DFT results

| crystal | space group | system | theory | result | expt. |
|---|---|---|---|---|---|
| tetragonal ordered ZnS₀.₄Se₀.₆ | I-4m2 | - | r2SCAN meta-GGA | lattice constant a 3.930 Å; lattice constant c 27.75 Å; density 4.867 g/cm³; mean distance to the nearest neighbour 2.389 Å | - |
| MgZn2Se2Te | Cm | - | HSE06 hybrid DFT | lattice constant a 7.245 Å; lattice constant b 4.186 Å; lattice constant c 10.40 Å; density 4.640 g/cm³; mean distance to the nearest neighbour 2.535 Å; mean distance from Zn to its 4 nearest neighbours 2.538 Å | - |
| Ca2MgPAs | Cmc21 | +0.8% biaxial strain in the (010) plane | r2SCAN meta-GGA | lattice constant a 4.252 Å; lattice constant b 15.86 Å; lattice constant c 7.344 Å; density 2.822 g/cm³; mean distance to the nearest neighbour 2.714 Å; shortest distance from Mg to its first shell of neighbours 2.535 Å | - |
| rhombohedral MgCd₂Zn₂S₅ | R3m | - | r2SCAN meta-GGA | lattice constant a 3.973 Å; lattice constant c 49.23 Å; density 3.999 g/cm³; mean distance to the nearest neighbour 2.405 Å | - |
| Mg2GaBiO6 | R3 | - | r2SCAN meta-GGA | lattice constant a 5.212 Å; lattice constant c 13.94 Å; density 6.428 g/cm³; mean distance to the nearest neighbour 2.001 Å | - |
| rock-salt ScN | - | - | r2SCAN meta-GGA | lattice constant a 4.510 Å; density 4.270 g/cm³; mean distance to the nearest neighbour 2.255 Å; mean distance from N to its 6 nearest neighbours 2.255 Å | a = 4.498 Å (powder X-ray diffraction), density 4.21 g/cm³ (cubic, theoretical (fully dense) density) |
| orthorhombic Co₄Ni | Immm | - | r2SCAN meta-GGA | lattice constant a 2.469 Å; lattice constant b 3.505 Å; lattice constant c 12.39 Å; density 9.122 g/cm³; mean distance to the nearest neighbour 2.468 Å | - |
| double perovskite Sr₂AlNbO₆ | - | - | HSE06 hybrid DFT | lattice constant a 7.772 Å; density 5.533 g/cm³; mean distance to the nearest neighbour 2.087 Å | a = 7.786 Å (experimental cell edge) |
| rhombohedral Ga₄Al₃PAs₆ | R3m | ε_[0001] = -1.5%, uniaxial | HSE06 hybrid DFT | lattice constant a 4.009 Å; lattice constant c 67.51 Å; density 4.456 g/cm³; mean distance to the nearest neighbour 2.428 Å; shortest distance from Ga to its first shell of neighbours 2.360 Å; longest distance from Ga to its first shell of neighbours 2.453 Å | - |
| monoclinic KNaIn₂Br₄ | P2/m | - | r2SCAN meta-GGA | lattice constant a 7.856 Å; lattice constant b 4.528 Å; lattice constant c 8.085 Å; density 3.728 g/cm³; mean distance to the nearest neighbour 3.166 Å; β of the conventional cell 108.8 ° | - |
| TiIrAl | P-62m | - | DFT (PBEsol) | lattice constant a 7.236 Å; lattice constant c 2.952 Å; density 9.941 g/cm³; mean distance to the nearest neighbour 2.605 Å | - |
| tetragonal SnSi₂ | I-4m2 | pressure: 2 GPa | r2SCAN meta-GGA | lattice constant a 4.070 Å; lattice constant c 17.38 Å; density 4.035 g/cm³; mean distance to the nearest neighbour 2.471 Å; shortest distance from Si to its first shell of neighbours 2.396 Å; longest distance from Si to its first shell of neighbours 2.557 Å | - |
| monoclinic HgCP₂ | P2₁/c | - | r²SCAN+rVV10 | lattice constant a 6.073 Å; lattice constant b 7.490 Å; lattice constant c 7.992 Å; density 5.045 g/cm³; mean distance to the nearest neighbour 1.834 Å; β of the conventional cell 96.16 ° | - |
| triclinic GaBrI₂ | P-1 | pressure: 4 GPa | HSE06+D3 | lattice constant a 6.620 Å; lattice constant b 6.845 Å; lattice constant c 7.430 Å; density 5.359 g/cm³; mean distance to the nearest neighbour 2.404 Å; shortest distance from Br to its first shell of neighbours 2.280 Å | - |
| rhombohedral Hg₃ZnS₃Te | R3m | - | r2SCAN meta-GGA | lattice constant a 8.351 Å; lattice constant c 10.50 Å; density 6.997 g/cm³; mean distance to the nearest neighbour 2.452 Å; mean distance from S to its 4 nearest neighbours 2.543 Å | - |
| trigonal In₃Al₃NP₅ | P3m1 | pressure: 4.5 GPa | r2SCAN meta-GGA | lattice constant a 3.851 Å; lattice constant c 18.98 Å; density 4.047 g/cm³; mean distance to the nearest neighbour 2.305 Å; shortest distance from P to its first shell of neighbours 2.315 Å; longest distance from P to its first shell of neighbours 2.523 Å | - |